First-principles data

Task: estimate the vdW-DF-cx result for Bi26ThSe19S3 (R3).
Answer: ρ_calc 8.31 g/cm³, energy above the lowest-energy combination of other phases 48 meV per atom and electronic density of states at the Fermi level N(EF) 0.20 per eV per atom

Task: estimate the r²SCAN+rVV10 result for Sr2GaPbN (P21/m, No. 11).
Answer: average volume per atom 25.8 Å³ per atom

Q: What does r²SCAN+rVV10 give for the (010) surface of Sb(BF4)F4 (Cmcm)?
A: The VBM depth below vacuum is 10.90 eV.

Q: What does DD-RSH-CAM with spin-orbit coupling give for LaSiTe3 (R-3)?
A: The theoretical band gap Eg is 1.65 eV.

Q: What does HSE06 give for ThOs2P2 (I4/mmm)?
A: The theoretical band gap Eg is 0.00 eV.

Task: estimate the r²SCAN result for NiTaWO6 (P42nm, No. 102).
Answer: bulk modulus K 214 GPa

Q: What does r²SCAN give for C15 NbCo2 (Fd-3m)?
A: The average volume per atom is 13.0 Å³ per atom.
Measurements on NbCo2 (Fd-3m) find a volume of 12.95 Å³/atom (diffraction).

Q: What does r²SCAN give for AcAl2 (Imma, No. 74)?
A: The Fermi velocity (RMS average) is 4.24 10⁵ m/s, the a-axis plasma energy ħω_p is 2.82 eV, the b-axis plasma frequency is 2.71 eV and the intraband plasma frequency for c-axis polarisation is 3.08 eV.

Q: What does r²SCAN give for trirutile nickel tantalate(110)?
A: The non-dissociative H2 adsorption energy with the r2SCAN functional is -0.26 eV.

Task: estimate the r²SCAN+rVV10 result for ordered K2Te0.5Se0.5 (P4/mmm, No. 123).
Answer: absolute ratio of negative- to positive-Grüneisen mode contributions to thermal expansion at room temperature, calculated with r²SCAN 2 %

Q: What does r²SCAN give for Y3Ir4Tl2 (I4/mmm)?
A: The ρ_calc is 12.75 g/cm³, the cohesive energy (E_coh) is 5.42 eV per atom and the electronic density of states at the Fermi level N(EF) is 0.406 per eV per atom.

Task: estimate the r²SCAN result for Pd3Te (I4/mmm, No. 139).
Answer: net spin moment 0.00 μB per atom